| formula | space group | case | theory | remark | result | experimental value |
|---|---|---|---|---|---|---|
| Mg5CdO6 | P-3m1, no. 164 | - | PET-OMAD-S (machine-learned potential) | - | lattice thermal conductivity at 300 K, averaged over x, y and z 11.73 W/m-K; κph(300 K) perpendicular to the c axis 14.29 W/m-K; κL,c(300 K) 6.590 W/m-K; isotopically pure lattice thermal conductivity κ_pure at 300 K, averaged over x, y and z 12.34 W/m-K | - |
| AlInWO6 | P312, no. 149 | - | HSE12+SOC | - | conduction-band effective mass 1.02 m_0 | - |
| Li2CaMgCl6 | R3 | - | PBEsol | - | compression modulus 33 GPa | - |
| BaMoRuAs2 | I-4m2, no. 119 | - | SevenNet-0 (machine-learned potential) | - | mean atomic volume 22 A^3/atom | - |
| NbRhGe | F-43m, no. 216 | - | revM11 | - | computed minimum direct band gap 6.377 eV | - |
| Ti4Ru4C3N | I4mm, no. 107 | - | PBEsol | - | computed energy gap 0.0 eV | - |
| Sr2MgGa7 | C222 | - | r2SCAN | - | mean interatomic distance between magnesium and its 4 nearest neighbouring atoms 2.694 angstrom | - |
| ScZn2 | P6/mmm | - | PBEsol | - | compression modulus 87 GPa | - |
| GaB3Sb2As2 | Cm, no. 8 | +2% strain along the [010] axis, no transverse cell relaxation | r2SCAN | - | ⟨dNN⟩ 2.203 angstrom; shortest B–neighbor distance in the first coordination shell 2.108 angstrom; largest B–ligand distance in the first coordination shell 2.391 angstrom | - |
| W2Ta2C3 | C2/m, no. 12 | - | r2SCAN | - | N(E) within ~0.2 eV of EF 0.303 states/eV per atom | - |
| AlB2 | P6/mmm, no. 191 | uniaxial strain ∥ [11-20]: -1.2% | MACE-MPA-0 (machine-learned potential) | without LO-TO splitting | top zone-centre optical mode 658 1/cm | unstrained AlB2 (hexagonal AlB2-type, P6/mmm): highest zone-centre phonon = 980 cm⁻¹ (Raman scattering) |
| Au3TaSe4 | P-43m, no. 215 | - | SCAN | - | formation energy -0.4 eV/atom | - |
| CsCu2RhCl6 | R-3 | at 6 GPa | HSE06 | - | mean atomic volume 23 A^3/atom | - |
| Ca2Ti2SnO8 | C2/m, no. 12 | - | PBEsol | - | formation energy -2.9 eV/atom | - |
| Ni5Si | Cmmm, no. 65 | - | r2SCAN | - | N(E) within ~0.4 eV of EF 0.803 states/eV per atom; spin polarization near the Fermi level -44.92 %; highest phonon frequency at q = 0 for the cell used in the calculation 339.5 1/cm; largest local magnetic moment (spin contribution) 0.450 μ_B | - |
| Sn7C | Pm | - | r2SCAN | - | lowest optical-branch frequency at the BZ center (negative for an imaginary mode) 27.22 1/cm | - |